First-principles data

compound	space group	case	functional	result	experimental value
ScZn2LiO4	I-42m	-	HSE06	calculated smallest direct gap 4.558 eV	-
InCs2H4F	P4/mmm	-	HSE06	calculated smallest direct gap 2.476 eV; optical transition energy (median) 9.062 eV	-
B3N2As	R32	biaxially strained by -0.75% in the (0001) plane	optB88-vdW	calculated smallest direct gap 1.706 eV	-
Sc3Y2LaO9	Cm	same cell size and shape as LaY2Lu3O9	r²SCAN	calculated smallest direct gap 3.806 eV	-
K2PdHg2Cl8	C2/m	+3% biaxial strain in the (100) plane, other dimensions held	HSE06	calculated smallest direct gap 3.555 eV; strain energy Es 2.445 meV atom⁻¹; mean in-plane stress σ∥ (positive = tensile) 0.465 GPa	-
CdZnCu4Si2S4Se4	P1	+1% axial strain along [010] at fixed cross-section	HSE06	calculated smallest direct gap 1.947 eV	-
C10H10F6IN2P	C2/m	-	HSE06+D3(BJ)	calculated smallest direct gap 4.700 eV	-
MgNa2IBr3	Immm	at 1.5 GPa	r²SCAN	calculated smallest direct gap 4.346 eV	-
In2PAs	P3m1	-	GLLB-SC	calculated smallest direct gap 0.593 eV	-
Hf4Pt4InGaSb2	I-4	-	HSE06	calculated smallest direct gap 1.285 eV; optical transition energy (median) 4.103 eV	-
cristobalite-type germania	P4_12_12	-1% axial strain in the [100] direction	HSE06	calculated smallest direct gap 5.561 eV; strain energy Es 0.363 meV atom⁻¹; axial stress under uniaxial loading (tensile positive) -0.448 GPa	unstrained GeO2 (rutile, P42/mnm): band gap = 4.68 eV (10 K, optical absorption)
CClN	Pmmn	at 4.5 GPa	HSE06+D3	calculated smallest direct gap 7.130 eV; harmonic mean of the directional hole effective masses 1.979 m0	-
Mg2Hg2Zn3S7	Cm	-	HSE06	calculated smallest direct gap 2.420 eV	-
C8H10Se4	P2_1	-	PBE0	calculated smallest direct gap 3.191 eV	-
Al3In4As4P3	R3m	at 3 GPa	HSE06	calculated smallest direct gap 1.459 eV	-
Al2GaInCu4S8	Amm2	+1% axial strain in the [100] direction	r²SCAN	calculated smallest direct gap 1.029 eV	-
C16H6S6	C2/c	-	r²SCAN+D4	calculated smallest direct gap 1.862 eV	-
ScGeNO2	I2_12_12_1	same cell size and shape as ScHfNO2	PBE0	calculated smallest direct gap 2.611 eV	-
C20H16Br2	P-1	-	r²SCAN+D4	calculated smallest direct gap 3.434 eV	-
Ag2MgSiTe3S	P1	-	HSE06	calculated smallest direct gap 2.014 eV	-
Zr3Si5C8	P3m1	-	r²SCAN	calculated smallest direct gap 0.384 eV	-
Ag2LiSbSe4	P-42m	-	HSE06	calculated smallest direct gap 2.043 eV; harmonic mean of the directional hole effective masses 0.921 m0	-
B1 cadmium sulphide	-	-	r²SCAN0	calculated smallest direct gap 4.057 eV	CdS (wurtzite, P63mc): band gap = 2.42 eV (at Γ)
chalcopyrite copper aluminum ditelluride	-	-2.25% axial strain in the [001] direction	HSE06	calculated smallest direct gap 2.205 eV; harmonic mean of the directional hole effective masses 0.313 m0	unstrained CuAlTe2 (I-42d): band gap = 2.06 eV (approximate)